Computed values

When RuSn2 (I4/mcm) is calculated with PBEsol, the average DOS within approximately ±0.4 eV of the Fermi level is 0.667 states/eV per atom. We ran PBEsol on the (11-20) surface of LaPtSbO6 (P312) (5.3 Å film) and found that its CBM depth below vacuum is 5.23 eV. We ran HLE16 on neutral interstitial hydrogen in LiCl (lithium chloride) (P6_3/mmc) (48-atom cell) and found that its total spin magnetic moment of the cell is 1 μB and its largest local spin magnetic moment μ_spin is 0.397 μB. We ran r²SCAN on In5SnSbAs2Te (P1) and found that its heat of formation is -0.28 eV per atom. When a 2D sheet of Ga2Te5 (digallium pentatelluride) (Cmc2_1) (1 layer) is calculated with r²SCAN+D3(BJ), the theoretical min. direct gap is 1.149 eV. In experiments on Ga2Te5 (I4/m), the smallest direct gap is 1.36 eV (film, optical absorption corrected for scattering). We ran optPBE-vdW on a (010) film of SrTa2O6 (about 8 Å thick (on the ordered crystal's own axes), with V for the outermost Ta) and found that its ionization energy is 6.72 eV. We ran BEEF-vdW on InGa5Sb3Bi2As (Pmm2) and found that its average DOS within approximately ±0.4 eV of the Fermi level is 0.072 states/eV per atom. When gold on the calcium site in cubic calcium metasilicate perovskite (1 in 8) is calculated with r²SCAN, the total spin magnetic moment of the cell is 1 μB and the largest local spin magnetic moment μ_spin is 0.360 μB. When AgInTe2 (Pna21) is calculated with TM, the theoretical maximum bandgap in the neighbourhood of the Fermi energy is 0.472 eV and the theoretical occupied-unoccupied gap is 0.472 eV. In experiments on AgInTe2 (I-42d), the band gap is 1.04 eV. When aluminum on the silicon site in AuAg2SiSe4 (I-42m) (1 in 4) is calculated with r²SCAN, the a-axis lattice constant is 5.841 Å, the lattice parameter c is 11.70 Å, the average nearest-neighbor distance at the 4-coordinate dopant site is 2.376 Å and the change in average atomic volume is 0.445 %. When a neutral tellurium vacancy (next to 1 Mn and 2 Ti) in a sheet of Ti2MnTe6 (27-atom cell) is calculated with r²SCAN (remark: doubtful), the vacuum work function is 4.68 eV. When the Sc2Cu2Bi(101) surface (P4/mbm) (10.0 Å film) is calculated with vdW-DF3-opt2, the average DOS within approximately ±0.2 eV of the Fermi level is 0.700 states/eV per atom. We ran r²SCAN on a neutral Mn vacancy (11-fold site) in Mn (Cmcm) (24-atom cell) (remark: doubtful) and found that its average DOS within approximately ±0.4 eV of the Fermi level is 0.936 states/eV per atom, its spin polarization P close to the Fermi level is -3.20 %, its total spin magnetic moment of the cell is 8.004 μB and its largest local spin magnetic moment μ_spin is 3.015 μB. When germanium on the nitrogen site in Lu2C3N6 (R32) (1 in 18) is calculated with DD-RSH-CAM (remark: doubtful), the theoretical maximum bandgap in the neighbourhood of the Fermi energy is 1.922 eV. When Sc3In3Ga2N8 (C2/m) is calculated with LDA, the theoretical maximum bandgap in the neighbourhood of the Fermi energy is 1.204 eV and the theoretical occupied-unoccupied gap is 1.204 eV. When a thin film exposing the (0001) face of Ni2Sn3 (about 11 Å thick, with Co for the outermost Ni) is calculated with HSE12 (remark: doubtful), the vacuum work function is 3.91 eV. We ran SevenNet-0 (machine-learned potential) on a neutral tin vacancy (site 3 of 6) in CoAu2Cu3Sn6 (P3m1) (36-atom cell, from the pure elements) and found that its formation energy E_f is 0.88 eV. When Mg2IrAl3 (P6_3/mmc) is calculated with MACE-MPA-0 (machine-learned potential), the atomic volume is 16.8 Å³ per atom. We ran mBEEF on CdAl4Sb4S (R3m) and found that its mh* (harmonic average over directions) is 0.248 m_0. We ran r²SCAN on a neutral Se vacancy (site 1 of 4) in Ta2NbMoSe8 (P-6m2) (36-atom cell, from the pure elements) (remark: doubtful: it includes the strain energy of another functional's geometry) and found that its formation energy E_f is 3.30 eV. We ran rev-vdW-DF2 on the (010) surface of SrTeO4 (P2/c) (18.1 Å film) and found that its CBM depth below vacuum is 3.57 eV. We ran MACE-MPA-0 (machine-learned potential) on Mn3Fe4 (R3m) (remark: not the ground state) and found that its atomic volume is 10.8 Å³ per atom. When iodine on the selenium site (site 4 of 4) in HfZrS2Se2 (P3m1) (1 in 16) is calculated with r²SCAN+D3(BJ) (remark: doubtful), the total spin magnetic moment of the cell is 0.293 μB and the largest local spin magnetic moment μ_spin is 0.050 μB. We ran r²SCAN on the (110) surface of Sc3RhGa2 (P4/mmm) (4.6 Å film) and found that its vacuum work function is 3.82 eV. We ran LDA on the (010) surface plane of Si (silicon) (P2_1/m) (7.7 Å film, hydrogen-capped) and found that its CBM depth below vacuum is 3.31 eV. We ran PBEsol on neutral interstitial magnesium in MgTlO6I (P312) (27-atom cell, from the pure elements) and found that its formation energy E_f is -3.44 eV. We ran r²SCAN on NbMo3C2N2 (P-6m2) and found that its a-axis lattice constant is 2.909 Å and its lattice parameter c is 11.37 Å. We ran PET-OMat-S (machine-learned potential) on Fe4CoPdNi2 (I4mm) and found that its bulk modulus is 162 GPa. We ran SG4 on Cd substituting for Zn in Cu9Zn2Ge (P4/mmm) (1 in 8) (remark: doubtful: it includes the strain energy of another functional's geometry) and found that its energy of substitution is 0.64 eV. When cobalt on the platinum site in La2ScPt2 (P4/mbm) (1 in 12) is calculated with r²SCAN, the energy of substitution is 2.84 eV. We ran PBEsol on the (101) surface of Y2ScIn2 (P4/mbm) (7.6 Å film) and found that its vacuum work function is 3.45 eV. We ran r²SCAN+SOC on arsenic on the tellurium site in CdI2-type hafnium ditelluride (1 in 18) (remark: doubtful: it includes the strain energy of another functional's geometry) and found that its energy of substitution is 0.68 eV.